PET-OMAD-S (machine-learned potential) predicts that monoclinic InLaSe2 [P21/m] (remark: without LO-TO splitting) has a highest zone-center phonon of 177 cm⁻¹.

AM05 gives Ir4CuPd5 [P2/m] (remark: doubtful: it includes the strain energy of another functional's geometry) an energy of mixing from Ir2Pd3 and Ir2Cu3 in the R-3m structure of -19.62 meV/atom.

PET-OMat-S (machine-learned potential) predicts that SmBi2O4Cl [P4/mmm] has a volume of 17.7 Å³ per atom. When it is measured, the volume is 16.90 Å³/atom (diffraction).

DFT (r2SCAN) gives rhombohedral AlPtCaBa [R3m] a lattice constant a of 4.354 Å, a lattice constant c of 24.73 Å, a density of 4.902 g/cm³ and a mean distance to the nearest neighbour of 2.901 Å.

DFT-PBEsol predicts that orthorhombic NbTa2Na3O9 [Cmmm] has a volume of 12.3 Å³ per atom.

DFT-PBEsol predicts that monoclinic WNb5 [C2/m] (remark: without LO-TO splitting) has a highest zone-center phonon of 220 cm⁻¹.

DFT (r2SCAN) predicts that monoclinic Nb3TaAsP3 [Cm] has a mean distance from Nb to its 6 nearest neighbours of 2.564 Å and a mean distance from Ta to its 6 nearest neighbours of 2.556 Å.

hybrid DFT (HSE06) gives tetragonal ZrHf3Ge4Sb4 [I4mm] (at 2 GPa) a computed band gap of 0.00 eV.

DFT (LDA) gives tetragonal ZnFe2MnN [P4/mmm] a computed band gap of 0.00 eV.

DFT (r2SCAN) predicts that monoclinic Al3In3P5Sb [Cm] has a lowest optical phonon at the zone centre (negative if imaginary) of 53.12 cm⁻¹.

PET-OMat-S (machine-learned potential) predicts that ScPtPdZn [I-4m2] has a lowest optical phonon at the zone centre (negative if imaginary) of 97.92 cm⁻¹.

DFT (r2SCAN) gives body-centered cubic columbium a lattice constant a of 3.302 Å, a density of 8.570 g/cm³, a mean distance to the nearest neighbour of 2.860 Å, a shortest distance from Nb to its first shell of neighbours of 2.860 Å and a longest distance from Nb to its first shell of neighbours of 2.860 Å. In the lab, it shows a = 3.307 Å (bcc, 298 K) and a density of 8.57 g/cm³ (cubic, 298 K).

DFT (r2SCAN) gives orthorhombic AlCuCoTi [Pmmm] a density of 6.403 g/cm³, a mean distance to the nearest neighbour of 2.507 Å, a lattice constant a of 2.935 Å, a lattice constant b of 4.065 Å, a lattice constant c of 4.288 Å and a mean distance from the Cu site to its 14 nearest neighbours of 2.722 Å.

DSH predicts that Cs2Mg2PAs [P4mm] has a computed band gap of 2.24 eV.

hybrid DFT (HSE06) predicts that tetragonal Hg2Cd3Se5 [I-4m2] has a computed band gap of 0.71 eV.

r²SCAN+D3(BJ) predicts that monoclinic SnGe5P6 [Cm] (remark: without LO-TO splitting) has a highest zone-center phonon of 380 cm⁻¹.